{"compound": "Rb2MnBr4", "space_group": "Fmmm", "system": "+2% strain applied along the [001] axis", "method": "DFT (r2SCAN)", "remark": "doubtful", "mean electron mass [electron masses]": 4.38}
{"compound": "HfTiTe4", "space_group": "P2/m", "method": "r2SCAN+D3(BJ)", "density of states within about 0.4 eV of the Fermi level [states/eV per atom]": 0.381}
{"compound": "LaBr3", "space_group": "R-3", "system": "with the lattice vectors of YBr3", "method": "HSE12", "theoretical band gap [eV]": 5.26, "experiment": "unstrained LaBr3 (P63/m): band gap 5.9 eV"}
{"compound": "Zn3Ga2Se6", "space_group": "R3", "system": "+2% isotropic strain within the (10-10) plane", "method": "hybrid DFT (HSE06)", "theoretical band gap [eV]": 2.15}
{"compound": "Ti4RuRh", "space_group": "P4/mmm", "method": "MS2", "density of states within about 0.2 eV of the Fermi level [states/eV per atom]": 0.728}
{"compound": "Ti7Bi", "space_group": "I4/mmm", "system": "+1.5% isotropic strain within the (110) plane", "method": "DFT (PBEsol)", "remark": "doubtful: the average over energy may be far from the value at the Fermi level itself, and can even change the other way", "density of states within about 0.2 eV of the Fermi level [states/eV per atom]": 1.350}
{"compound": "K2Fe2AlGaH12", "space_group": "C2", "system": "under biaxial strain of +3% in the (001) plane, other dimensions fixed", "method": "hybrid DFT (HSE06)", "theoretical smallest direct gap [eV]": 3.484}
{"compound": "Pt3Fe2Co", "space_group": "Pmm2", "method": "DFT (r2SCAN)", "volume [Å³ per atom]": 13.9}
{"compound": "BaAg2GeSSe3", "space_group": "Cm", "system": "-0.75% strain applied along the [100] axis", "method": "SevenNet-0 (machine-learned potential)", "energy relative to the unstrained cell [meV/atom]": 0.072, "uniaxial stress, positive in tension [GPa]": -0.114}
{"compound": "ZnCdMnNbO6", "space_group": "P1", "system": "ferromagnetic", "method": "HISS", "volume [Å³ per atom]": 11.1}
{"compound": "LaCu2As2", "space_group": "P-3m1", "method": "LDA+U", "density of states within about 0.2 eV of the Fermi level [states/eV per atom]": 0.558}
{"compound": "In4AlP3Sb2", "space_group": "Imm2", "method": "hybrid DFT (HSE06)", "theoretical band gap [eV]": 0.72}